First-principles data

crystal; symmetry; system; theory; cell volume per atom [Å3/atom]; lab value
Mo₂NiRh; No. 47; -; PET-OMAD-S (machine-learned potential); 14; -
CoIrNbSi₂; No. 119; -; r2SCAN; 14; -
Li2ZrO3; Cmmm; -; TPSS; 11; -
TlMgInI2Br4; C2; -; PBEsol; 35; -
CdHgTe₂; No. 25; -; HISS; 35; -
tetragonal scheelite BiVO4; I41/a; -1% uniaxial strain along [001]; MACE-MPA-0 (machine-learned potential); 13; unstrained BiVO4 (Pbcn): volume = 13.51 Å³/atom (diffraction)
BCo₂Ga₂La; No. 123; -; r2SCAN; 15; -
HfSi2GeO8; Cmmm; -; LDA; 9; -
AlF₆Sr; No. 225; -; WC; 19; -
Ba₂CrO₆Sb; No. 225; -; r2SCAN; 13; -
CaCd₂Cs₂S₄; No. 12; +2.4% uniaxial strain along [100]; r2SCAN; 30; -
Ba₂GeSn; No. 38; -; PBEsol; 35; -
AlGaZn₂Zr₂; No. 187; -; HSEsol; 17; -
LuNi₂Sb₂Y; No. 115; -; r2SCAN+rVV10; 20; -
CsKNb2O6; R3m; -; optPBE-vdW; 15; -
GaSSeTl; No. 160; -; HSE06+D3(BJ); 24; -